DFT results

Within AM05, YCu (space group Cmcm) is found to have an average DOS within approximately ±0.2 eV of the Fermi level of 0.860 states/eV per atom and a Fermi-surface average of v_F of 3.118 10⁵ m/s.
C10H6O6 (space group C2/c) (at 1.5 GPa) was studied in PET-OMAD-S+D3(BJ) (machine-learned potential), where its volume per atom equals 8.9 Å3/atom. In the lab, C10H6O6 (C2/c) at ambient pressure shows a volume of 10.47 Å³/atom (296 K, diffraction).
BaSr2Lu2O6 (space group I4/mmm) was studied in HSE06, where its ΔE_f equals -3.04 eV/atom.
Within LDA, Mn3PtN (space group P-4m2) is found to have a K_0 of 183 GPa.
Cs2GeCl2At2 (space group I4/mmm) was studied in SCAN, where its harmonic average of the effective mass of holes over crystal directions equals 0.555 mₑ.
Within PET-MAD-S 1.6 (machine-learned potential), SrTaH7 (space group P21/m) (remark: without LO-TO splitting) is found to have a maximum zone-center phonon frequency (no LO-TO splitting) of 1796 cm⁻¹.
Within r2SCAN, Fe4PtNi (space group Cmmm) (-0.8% biaxial strain in the (001) plane) is found to have a net magnetization of 2.05 μ_B/atom.
1T-MoS2 (space group P-3m1) (at 1 GPa) was studied in r2SCAN+D3(BJ), where its volume per atom equals 17.3 Å3/atom. In the lab, MoS2 (R3m) at ambient pressure shows a volume of 17.68 Å³/atom (diffraction).
Within SevenNet-l3i5 (machine-learned potential), MgO is found to have a polycrystalline longitudinal elastic wave velocity v_l of 8.766 km s⁻¹, a polycrystalline shear wave velocity of 5.350 km s⁻¹ and a Debye temperature (elastic) of 826.8 K. In experiments on it, the longitudinal speed of sound is 9.71 km/s (rock salt, polycrystal), the transverse speed of sound is 6.049 km/s (rock salt, 300 K, Hill average of single-crystal elastic constants, ultrasonic pulse) and the Debye temperature is 950 K (from elastic constants, approximate value).
Within MACE-MPA-0 (machine-learned potential), Ca2ZnSb2 (space group C2/m) (+2% biaxial strain in the (010) plane) is found to have an energy difference ΔE with respect to the unstrained lattice of 4.749 meV per atom and an average in-plane normal stress (+ tensile, − compressive) of 1.329 GPa.
Within PET-MAD-S 1.6 (machine-learned potential), CsKBi3 (space group Fmmm) (remark: doubtful: it relaxed to a cell whose proportions differ from the given one's by over 8%) is found to have a lowest zone-centre optic mode frequency (negative when imaginary) of 23.73 cm⁻¹.
Within WC, MgMn2Hg2Te5 (space group Cm) is found to have a harmonic average of the effective mass of holes over crystal directions of 0.141 mₑ and a maximum local spin moment of 4.505 Bohr magnetons.
Within r2SCAN, AuAg4NiSn2 (space group Amm2) (on the lattice of AuCu4NiSn2) is found to have a computed E_g of 0.00 eV.
Within rev-vdW-DF2, WO2 (space group R3m) is found to have a K_0 of 109 GPa.
CaFe3O4 (space group Pm-3m) (spins up-up-down) was studied in LDA, where its average DOS within approximately ±0.2 eV of the Fermi level equals 1.266 states/eV per atom, its spin polarisation in the vicinity of the Fermi level equals -9.52 %, its maximum local spin moment equals 3.315 Bohr magnetons and its energy difference E − E(ferromagnetic start) equals 170.7 meV per Fe atom.
Within HSE06, KTlPb2Br6 (space group R3) is found to have a computed E_g of 3.18 eV.
Within r2SCAN, ScZrNO2 (space group Imma) is found to have a harmonic average of the effective mass of holes over crystal directions of 0.359 mₑ and a median optical transition energy E_med of 5.210 eV.
Within r2SCAN, AgCu4NiBi2 (space group Pm) is found to have a ΔE_f of 0.19 eV/atom.
FeTe (space group Fm-3m) (on the lattice of GaTe) was studied in PBEsol, where its net magnetization equals 1.71 μ_B/atom.
Within GLLB-SC, A-type Y2O3 (space group P-3m1) (-2% uniaxial strain along [11-20]) is found to have a harmonic average of the effective mass of holes over crystal directions of 1.135 mₑ.
HfPdCu (space group I4mm) (-1% biaxial strain in the (110) plane) was studied in PBEsol, where its average DOS within approximately ±0.2 eV of the Fermi level equals 0.393 states/eV per atom, its Fermi-surface average of v_F equals 4.974 10⁵ m/s, its energy difference ΔE with respect to the unstrained lattice equals 3.801 meV per atom and its average in-plane normal stress (+ tensile, − compressive) equals -3.976 GPa.
ZrTi7Au2Ag2 (space group I4mm) (+2.25% biaxial strain in the (001) plane) was studied in r2SCAN, where its volume per atom equals 17.8 Å3/atom.
Within LDA, H4MnO2Cl2 (space group C2/m) (+3% uniaxial strain along [001]) (remark: not the ground state) is found to have a maximum local spin moment of 4.337 Bohr magnetons.
TaS (space group I41md) was studied in r2SCAN, where its K_0 equals 210 GPa.
Within PBEsol, La2BiAs (space group P4/mmm) (at 0.5 GPa) is found to have a volume per atom of 31.6 Å3/atom.
Within GAM, CuPS3 (space group P42/mnm) (at 4 GPa) (remark: doubtful: the result may have an error that comes from the set-up or the analysis) is found to have an average electron effective mass of 5.19 mₑ.
Y4Ag2ZnGa (space group R-3m) was studied in PET-OMat-S (machine-learned potential), where its volume per atom equals 23.7 Å3/atom.
Within PBEsol, CsLi2Cl3 (space group P-4m2) (remark: doubtful: two programs disagree under PBEsol) is found to have an average electron effective mass of 0.42 mₑ.
Within r2SCAN, Sr3Y2MoO9 (space group P-3m1) is found to have a computed E_g of 2.13 eV.
Within vdW-DF2, Ge5Si4C3 (space group Pm) (+5.4% shear strain between [001] and [010]) is found to have an average DOS within approximately ±0.4 eV of the Fermi level of 0.070 states/eV per atom.
Within PET-OMAD-S (machine-learned potential), AgNbWO6 (space group P-421m) is found to have a lowest zone-centre optic mode frequency (negative when imaginary) of -32.99 cm⁻¹.
Se (space group R-3m) (at 8 GPa) was studied in r2SCAN+D3(BJ), where its relative volume variation equals -17.42 %.